{"compound": "LaFeO3", "space_group": "R-3c, #167", "system": "↑↑ spin arrangement", "measured": "LaFeO3 (Pnma): ordered moment 4.4 μB (for Fe, at 110 K, by neutron diffraction, on a polycrystal)", "method": "HSE06 hybrid DFT", "largest spin moment on one atom [μB]": 4.245}
{"compound": "brannerite (UTi2O6)", "method": "OFR2", "largest spin moment on one atom [μB]": 1.662}
{"compound": "C8H5NiS5", "space_group": "P2_1, #4", "method": "rVV10", "largest spin moment on one atom [μB]": 0.390}
{"compound": "NiNO2F6", "space_group": "Cmmm, #65", "method": "HSE06+D3(BJ)", "largest spin moment on one atom [μB]": 0.354}
{"compound": "Ba2NiFe2O6", "space_group": "Cmce, #64", "method": "PBE+U", "largest spin moment on one atom [μB]": 4.090}
{"compound": "TbPtSb", "space_group": "F-43m, #216", "method": "PBEsol+U+SOC", "largest spin moment on one atom [μB]": 5.874, "largest orbital moment on one atom, in size [μB]": 1.421}
{"compound": "Na3NiO2", "space_group": "P4_2/mnm, #136", "method": "N12-SX", "largest spin moment on one atom [μB]": 0.872}
{"compound": "CaTiF5", "space_group": "C2/c, #15", "method": "DFT-LDA", "largest spin moment on one atom [μB]": 0.902}
{"compound": "LiCe2RuO6", "space_group": "C2/m", "method": "HSE06 hybrid DFT", "largest spin moment on one atom [μB]": 0.919}
{"compound": "VO2", "space_group": "Cmcm, #63", "system": "+2.25% (001) biaxial strain", "method": "HSE06 hybrid DFT", "largest spin moment on one atom [μB]": 1.820}
{"compound": "AmNTe", "space_group": "P4/nmm, #129", "method": "HSEsol", "largest spin moment on one atom [μB]": 5.105}
{"compound": "FeIr2Zn", "space_group": "R-3m, #166", "system": "tetrahedral spin order", "method": "DFT (PBEsol)", "largest spin moment on one atom [μB]": 2.410}